compound  symmetry  system  theory  result  observed
Au3CuNi2Sn2  Amm2, #38  -  DFT-PBE  average DOS within approximately ±0.4 eV of the Fermi level 0.500 states/eV per atom  -
Hg2ZnSeTe2(100) surface  I-4m2, #119  4.5 Å thin film  DFT-PBE  nearest-neighbor distance averaged over all atoms 2.628 angstrom; slab thickness between the outermost nuclei 2.843 angstrom; shortest interatomic distance 2.598 angstrom  -
aluminium nitride(11-20) surface  -  9.3 Å thin film  DFT-HSE06  CBM depth below vacuum 2.47 eV  AlN (wurtzite, P63mc): electron affinity 1.9 eV (298 K)
pyrite-type palladium diselenide(100) surface  -  6.2 Å thin film  DFT-PBEsol  surface energy γ 0.33 J/m²  -
indium(II) telluride  P63/mmc, #194  two-dimensional (2D) nanosheet, 3-layer slab  DFT-HSE06  calculated VBM–CBM gap 1.43 eV  InTe (P63/mmc): band gap 2.1 eV (film, 1 layer, scanning tunnelling spectroscopy)
α-quartz silicon(IV) oxide(0001) surface  -  7.3 Å thin film  DFT-PBEsol  ionisation energy 8.50 eV  SiO2 (amorphous): ionisation energy 9.4 eV
Ge2SiC(11-20) surface  R3m, #160  5.3 Å thin film  DFT (LDA)  nearest-neighbor distance averaged over all atoms 1.999 angstrom; slab thickness between the outermost nuclei 4.533 angstrom; shortest interatomic distance 1.519 angstrom  -
In3P2As(11-20) surface  P3m1, #156  4.3 Å thin film  DFT (LDA)  CBM depth below vacuum 3.80 eV  -
MnCoPdNi(110) surface  Pmm2, #25  8.5 Å thin film  DFT-PBEsol  surface energy γ 1.95 J/m²  -
KMnAs  P4/nmm, #129  neutral O in an interstitial position (O(i)), 24 atoms/cell  DFT-PBEsol  largest displacement of a host atom 0.162 angstrom  -
ordered InSb0.75As0.25  P-43m, #215  neutral Sb monovacancy (VSb), 32 atoms/cell  DFT-PBE  calculated energy gap between occupied and unoccupied states 0.000 eV  -
D022 vanadium trialuminide  -  -  DFT-PBE  a 3.768 angstrom; cell parameter along the c axis 8.312 angstrom; ρ 3.712 g/cm^3; nearest-neighbor distance averaged over all atoms 2.664 angstrom; shortest interatomic distance 2.664 angstrom  a = 3.78, c = 8.322 Å (tetragonal)